formula & symmetry & case & method & remark & result & experimental value \\
\hline
tetragonal Al$_{2}$CrMnRh$_{4}$ & P4/mmm & $\mathrm{Ni_{Cr}}$ defect, site fraction 1/4 & r2SCAN & - & density of states within about 0.4 eV of the Fermi level 0.426 states/eV per atom; spin polarisation near the Fermi level 54.99 %; net spin moment of the cell 28.17 μB; largest spin moment on one atom 3.933 μB & - \\
cubic Be$_{3}$Te$_{4}$Zn & P-43m & - & r2SCAN & - & formation energy -0.5 eV per atom & - \\
trigonal MoSe$_{3}$Te$_{5}$W$_{3}$ & P3m1 & - & r2SCAN & - & theoretical widest gap near the Fermi level 0.574 eV; theoretical gap between filled and empty levels 0.574 eV & - \\
tetragonal Ga$_{4}$HfV$_{2}$ & I4/mmm & - & HSE06 & - & theoretical band gap 0.0 eV & band gap 0 eV (a metal, no gap) \\
TiHfPt2Se8 & P2/m & - & HSE06+D3(BJ) & - & theoretical band gap 0.4 eV & - \\
Ni3InSnSe2 & R-3m & neutral Sn vacancy, 28-atom cell & optB88-vdW & - & density of states within about 0.4 eV of the Fermi level 0.570 states/eV per atom & - \\
Zn4SSeTe2 & Amm2 & - & Stillinger-Weber (force field) & - & elastic Debye temperature 286.2 K & - \\
HfTiRu & Cmcm & - & PBEsol+DMFT & - & largest lasting moment of a d shell in the paramagnet 0.132 μB; largest instantaneous moment of a d shell 1.601 μB; mass enhancement of the quasiparticles 1.108 & - \\
TiSi5C6 & R3 & - & HSE06 & - & theoretical widest gap near the Fermi level 2.748 eV; theoretical gap between filled and empty levels 2.748 eV & - \\
CoNiCu3 & - & (11-20) film, about 7 Å thick, with Pt for the outermost Co & BLYP & - & magnetic moment 0.3 μB per atom & - \\
tetragonal HfSi$_{2}$Ta$_{2}$Zr(100) slab & I4mm & 3.8-Å-thick slab & BEEF-vdW & - & surface energy 2.5 J/m² & - \\
tetragonal CuHfPd$_{2}$(100) slab & I4/mmm & 5.9-Å-thick slab & HSE06 & doubtful: it includes the strain energy of another functional's geometry & surface energy 2.0 J/m² & - \\
orthorhombic Al$_{5}$NiRh$_{6}$(010) slab & Cmmm & 12.6-Å-thick slab & r2SCAN & doubtful & work function 4.9 eV & - \\
tetragonal O$_{4}$Ti$_{3}$ & I4/mmm & $\mathrm{F_{O}}$ defect (4-fold site), site fraction 1/20 & HSE06 & doubtful: the cells may differ in a second way, such as a distortion that only some of them made, so their differences needn't come from the stated change & density of states within about 0.4 eV of the Fermi level 0.205 states/eV per atom & - \\
orthorhombic Hf$_{4}$MoN$_{6}$Nb & Amm2 & - & AM05 & - & density of states within about 0.4 eV of the Fermi level 0.328 states/eV per atom & - \\
monoclinic BrClP$_{2}$Sr$_{4}$ & P2/m & neutral $\mathrm{Li_{i}}$ defect, 32 atoms/cell & PBEsol & - & theoretical widest gap near the Fermi level 1.247 eV; theoretical gap between filled and empty levels 0.000 eV & - \\
hexagonal NaPRb$_{2}$ & P6$_{3}$/mmc & neutral $\mathrm{V_{Na}}$ defect, 32 atoms/cell & LDA & - & net spin moment of the cell 1 μB; largest spin moment on one atom 0.260 μB & - \\
ScCrO3 & Pnma & (001) surface, 10.0 Å film & HSE06 & not the ground state & theoretical band gap 3.5 eV & - \\
tetragonal Co$_{8}$Mo & I4/mmm & - & PBEsol & - & density 9.752 g/cm³; mean distance to the nearest neighbour 2.426 Å; mean distance from Mo to its 12 nearest neighbours 2.507 Å & - \\
trigonal Hg$_{2}$Mg$_{3}$Te$_{6}$Zn & P3m1 & $\mathrm{As_{Te}}$ defect (next to 4 Hg), site fraction 1/18 & HSE06 & - & theoretical widest gap near the Fermi level 0.837 eV; theoretical gap between filled and empty levels 0.000 eV & - \\
HfRhSi & - & film, in (100) orientation,, thickness ≈ 13 Å, Zr substituted for the outermost Hf & r2SCAN & - & density of states within about 0.2 eV of the Fermi level 0.548 states/eV per atom & - \\
cubic AlCa$_{2}$O$_{6}$Ru & Fm-3m & - & PBEsol & not the ground state & density of states within about 0.4 eV of the Fermi level 0.360 states/eV per atom; spin polarisation near the Fermi level -3.34 %; largest spin moment on one atom 1.097 μB & - \\
orthorhombic Mg$_{2}$N$_{3}$Ta(100) slab & Cmc2$_{1}$ & 5.1-Å-thick slab & optB86b-vdW & - & ionization energy 4.7 eV & - \\
AgCuSb & P4/nmm & - & PET-OMat-S (machine-learned potential) & without LO-TO splitting & highest zone-center phonon 163 cm⁻¹ & - \\